## ordered Sn0.625Si0.375 [P3m1]
GGA-PBE results
remark: doubtful: it includes the strain energy of another functional's geometry
formation energy: 0.20 eV per atom

## AuHgSn8 [C222], +0.8% uniaxial strain along [100]
GGA-PBE results
remark: doubtful
density of states within about 0.2 eV of the Fermi level: 0.364 states/eV per atom

## ordered Sc0.5Ga0.5N [R-3m]
GGA-PBEsol results
energy relative to the P-3m1 order: 10.36 meV/atom

## CuScW2O8 [C2/c]
GGA-PBEsol results
formation energy: -2.28 eV per atom

## Mn2PbNb2O9 [Cmc21]
PBE+U results
volume: 13.6 Å³ per atom

## Zn2SnGeO6 [R3], -1.5% uniaxial strain along [0001]
HSE06@PBE results
calculated smallest direct gap: 3.349 eV

## W3MoS8 [Imm2]
PET-OMat-S+D3(BJ) (machine-learned potential) results
volume: 17.6 Å³ per atom

## PbTiO2S [P4/mmm]
MACE-MPA-0+D3(BJ) (machine-learned potential) results
remark: without LO-TO splitting
highest zone-center phonon: 359 cm⁻¹

## alpha-cristobalite germanium dioxide [P41212], -1.6% biaxial strain in the (001) plane
LDA results
volume: 12.7 Å³ per atom
measured: unstrained GeO2 (P42/mnm): volume = 9.26 Å³/atom (diffraction)

## ordered AlP0.5Sb0.5 [P-4m2], +2.4% uniaxial strain along [100], other dimensions held
PET-OMat-S (machine-learned potential) results
lowest optical phonon at the zone centre (negative if imaginary): 99.18 cm⁻¹

## MgCdZn4O6 [Cm], -2.4% uniaxial strain along [010]
GGA-PBE results
volume: 12.9 Å³ per atom

## Mg2SiO4 (magnesium orthosilicate) [I4/mmm], at 5 GPa
GGA-PBE results
change in volume: -2.570 %

## HP3-silicon disulfide, +1.5% biaxial strain in the (001) plane
LDA results
lowest optical phonon at the zone centre (negative if imaginary): 117.7 cm⁻¹
mean electronic relative permittivity: 5.698
long-wavelength refractive index (mean over directions): 2.387
birefringence (extraordinary less ordinary index): 0.011

## FeB-type manganese monoboride [Pnma]
vdW-DF-cx results
density of states within about 0.2 eV of the Fermi level: 0.541 states/eV per atom
spin polarisation near the Fermi level: 28.27 %
largest spin moment on one atom: 1.887 μB

## Cs2Cu2TiSe4 [P42/mcm], -2% biaxial strain in the (001) plane
PET-MAD-S 1.6 (machine-learned potential) results
volume: 27.0 Å³ per atom
measured: unstrained Cs2Cu2TiSe4 (P42/mcm): volume = 27.08 Å³/atom (153 K, diffraction)

## Ga4N3P [Amm2]
PET-OMat-S (machine-learned potential) results
lowest optical phonon at the zone centre (negative if imaginary): 99.81 cm⁻¹